Calculated properties

Within PBEsol, K1 Nb3 O7 [I-4m2] is found to have an atomic volume of 12 Å³/atom.
LBO (LiB3O5) [Pna21] was studied in r²SCAN, where its atomic volume equals 9 Å³/atom. As measured, LiB3O5 (Pna21) has a volume of 9.02 Å³/atom (148 K, diffraction).
Cs2 Si1 Te3 [C2/m] was studied in r2SCAN+rVV10, where its atomic volume equals 44 Å³/atom.
Within r2SCAN+rVV10, Cl4 Cs1 Tl1 [I4_1/a] is found to have an atomic volume of 35 Å³/atom.